Computed values

[PET-MAD-S 1.6 (machine-learned potential)] nickeline (NiAs) (P63/mmc), at 10 GPa: atomic volume = 13.2 Å3/atom; vs experimental value: NiAs (P63/mmc) at ambient pressure: volume = 14.07 Å³/atom (diffraction)
[GGA-PBEsol] B3 aluminum arsenide: hole effective mass mh* harmonically averaged over directions = 0.231 mₑ
[GGA-PBEsol] hexagonal YSeH (P-6m2): incompressibility = 91 GPa
[PBEsol on HSE06 bands+SOC] ScGaN2 (R-3m) (remark: doubtful): 300 K electron mobility averaged over x, y and z = 274.3 cm² V⁻¹ s⁻¹, 300 K electron mobility parallel to the basal plane = 265.3 cm² V⁻¹ s⁻¹, electron mobility μe in the c direction at 300 K = 292.3 cm² V⁻¹ s⁻¹, direction-averaged hole drift mobility at 300 K = 114.8 cm² V⁻¹ s⁻¹, μh (⊥ c, 300 K) = 53.86 cm² V⁻¹ s⁻¹, hole mobility along the c axis at 300 K = 236.8 cm² V⁻¹ s⁻¹
[MACE-MPA-0 (machine-learned potential)] rhombohedral VNbCS (R3m): enthalpy of formation = -0.70 eV per atom
[GGA-PBEsol] trigonal MgCdHgS3 (P3m1): atomic volume = 24.3 Å3/atom
[LDA] SrGe2 (P-3m1) (remark: without LO-TO splitting): highest-frequency Γ mode without LO–TO splitting = 229 1/cm
[GGA-PBEsol] trigonal BeCdSSe (P3m1), -3.6% biaxial strain in the (0001) plane: atomic volume = 19.5 Å3/atom
[PET-MAD-S 1.6 (machine-learned potential)] trigonal SrAl2Ge2 (P-3m1): enthalpy of formation = -0.50 eV per atom
[GGA-PBEsol] AlB2-type molybdenum diboride, at 10 GPa: elastic stiffness constant C13 = 284.7 GPa, elastic stiffness constant C33 = 451.3 GPa, elastic stiffness constant C44 = 187.8 GPa, ν (Hill average) = 0.281, longitudinal sound velocity vl (polycrystalline) = 8.842 km s⁻¹, speed of sound (shear waves, polycrystal) = 4.878 km s⁻¹
[WC] B11 TiAg: density of states within about 0.2 eV of the Fermi energy = 0.465 states/eV per atom, average Fermi velocity = 3.932 10⁵ m/s
[PET-OMat-S (machine-learned potential)] rock-salt CaS (Fm-3m), -1.6% biaxial strain in the (111) plane: elastic strain energy = 4.432 meV/atom, average in-plane normal stress (+ tensile, − compressive) = -1.931 GPa
[PBEsol on HSE06 bands+SOC] wurtzite GaN (P63mc), at 12 GPa: 300 K electron mobility averaged over x, y and z = 1285 cm² V⁻¹ s⁻¹, 300 K electron mobility parallel to the basal plane = 1378 cm² V⁻¹ s⁻¹, electron mobility μe in the c direction at 300 K = 1098 cm² V⁻¹ s⁻¹, direction-averaged hole drift mobility at 300 K = 62.29 cm² V⁻¹ s⁻¹, μh (⊥ c, 300 K) = 70.30 cm² V⁻¹ s⁻¹, hole mobility along the c axis at 300 K = 46.27 cm² V⁻¹ s⁻¹; vs experimental value: GaN (2H, P63mc): electron mobility = 900 cm²/(V s) (1e+16 carriers per cm³, 300 K, n-type, donor doping 1e16 cm-3); GaN (P63mc) at ambient pressure: electron mobility = 900 cm²/(V s) (bulk material), hole mobility = 10 cm²/(V s); GaN (wurtzite, P63mc) at ambient pressure: electron mobility = 1250 cm²/(V s) (298 K), hole mobility = 30 cm²/(V s) (highest value)
[GGA-PBEsol] β-strontium cyanamide (remark: without LO-TO splitting): highest-frequency Γ mode without LO–TO splitting = 2045 1/cm
[HSE06@PBE] trigonal MgBe2N2 (P-3m1), at 4.5 GPa: computed lowest direct bandgap = 6.796 eV
[GGA-PBE] C15 HfZn2, +0.8% biaxial strain in the (001) plane: density of states within about 0.2 eV of the Fermi energy = 1.123 states/eV per atom
[GGA-PBE] tetragonal ZrIrSi3 (I4mm): density of states within about 0.2 eV of the Fermi energy = 0.413 states/eV per atom, Voigt–Reuss–Hill shear modulus = 33.55 GPa, Hill Young's modulus EH = 93.62 GPa, elastic stiffness constant C11 = 181.6 GPa, elastic stiffness constant C12 = 138.7 GPa, elastic stiffness constant C13 = 111.0 GPa
[PET-MAD-S 1.6 (machine-learned potential)] trigonal GaB2P3 (P3m1): Voigt–Reuss–Hill shear modulus = 97.25 GPa, Hill Young's modulus EH = 232.2 GPa, elastic stiffness constant C11 = 248.1 GPa, elastic stiffness constant C12 = 50.11 GPa, elastic stiffness constant C13 = 56.47 GPa, elastic stiffness constant C33 = 324.8 GPa
[GGA-PBEsol] trigonal GaBNP (P3m1), +1.2% biaxial strain in the (0001) plane: electron band mass = 0.23 mₑ
[GGA-PBEsol] rhombohedral MgZnO2 (R-3m), -0.8% uniaxial strain along [1-100]: incompressibility = 175 GPa
[GGA-PBEsol] zinc-blende ZnSe (F-43m), -1% uniaxial strain along [001] (remark: without LO-TO splitting): highest-frequency Γ mode without LO–TO splitting = 211 1/cm; vs experimental value: unstrained ZnSe (zincblende, F-43m): highest zone-centre phonon = 207 cm⁻¹ (Raman scattering)
[GGA-PBE] NiSi2 (Fm-3m), -2.25% uniaxial strain along [001], other dimensions held: basal-plane resistivity scaling figure of merit (ρ0λ) = 12.53 10⁻¹⁶ Ω m², c-axis resistivity–mean free path product = 13.56 10⁻¹⁶ Ω m², elastic strain energy = 3.759 meV/atom, applied uniaxial stress (σ > 0 for tension) = -4.053 GPa
[GGA-PBEsol] tetragonal Pt5AlP (P4/mmm): density of states within about 0.2 eV of the Fermi energy = 0.139 states/eV per atom, Voigt–Reuss–Hill shear modulus = 85.49 GPa, Hill Young's modulus EH = 230.2 GPa, elastic stiffness constant C11 = 336.9 GPa, elastic stiffness constant C12 = 236.5 GPa, elastic stiffness constant C13 = 178.1 GPa
[PET-OMAD-S (machine-learned potential)] calcite lutetium borate (remark: without LO-TO splitting): highest-frequency Γ mode without LO–TO splitting = 1193 1/cm